Computed values

Task: estimate the r²SCAN result for CeNiZn$_{4}$ (P$\bar{6}$m2, No. 187).
Answer: incompressibility 93 GPa

Q: What does r²SCAN give for the (010) surface of La(CN2)F (Cmcm)?
A: The IP is 6.12 eV.

Q: What does r²SCAN give for the (213) surface plane of BaAu$_{2}$O$_{4}$ (I4$_{1}$/a, No. 88) (remark: may be polar)?
A: The surface formation energy is 1.35 J/m².

Task: estimate the r²SCAN result for the (101) surface plane of TiNbOs (Cmcm, No. 63).
Answer: surface formation energy 2.96 J/m²

Task: estimate the r2SCAN+rVV10 result for GdThSb$_{2}$ (R$\bar{3}$m, No. 166).
Answer: volume 31.1 Å3/atom

Task: estimate the r²SCAN result for the (001) surface of Ca4Ni3C5 (C2/m).
Answer: r2SCAN molecular adsorption energy of H$_{2}$ -0.15 eV

Q: What does derived from HSE06, and from the study of doping limits (r2SCAN, against HSE06's band edges) give for Sr5Mo2N7 (P-1)?
A: The separation of the n-type and p-type Fermi-level pinning energies is 2.51 eV.

Task: estimate the r²SCAN result for the (115) surface plane of Cu$_{15}$Zn$_{4}$In (P4/mmm, No. 123).
Answer: surface formation energy 1.32 J/m²

Task: estimate the the study of a defect (r2SCAN+rVV10, against HSE06's band edges) result for B in an interstitial position (B$_{i}$) in BiSbTe$_{3}$ (R3m, No. 160).
Answer: defect formation enthalpy at mid-gap E$_{F}$ under the growth conditions most favourable to the defect 2.31 eV and interstitial formation energy at mid-gap (elemental reference) 2.31 eV

Task: estimate the r2SCAN+rVV10 result for La8P4S3 (C2/m).
Answer: shear elastic modulus 42 GPa and Young modulus 105 GPa

Task: estimate the HSE06 result for orthorhombic Ru$_{2}$Si$_{3}$.
Answer: computed direct gap E$_{g}$^dir 1.09 eV
Experimentally, Ru2Si3 (Pbcn) has a band gap of 0.7 eV (low-temperature, thermal gap, approximate).

Q: What does r²SCAN give for defect chalcopyrite HgGa$_{2}$Se$_{4}$?
A: The r2SCAN electronic dielectric constant is 7.60.

Q: What does r2SCAN+D4 give for tetradymite (Bi2Te2S) (R-3m)?
A: The volume is 32.3 Å3/atom.
Experiment gives it a volume of 32.29 Å³/atom (diffraction).

Q: What does r²SCAN give for the (100) surface plane of ZnInGaS$_{4}$ (I$\bar{4}$, No. 82)?
A: The IP is 6.52 eV.

Q: What does r2SCAN+D4 give for the (021) surface plane of AgBi$_{3}$ (Imm2, No. 44)?
A: The surface formation energy is 0.42 J/m².

Task: estimate the r2SCAN+U result for Ho3CrO6 (R-3).
Answer: shear elastic modulus 70 GPa and Young modulus 184 GPa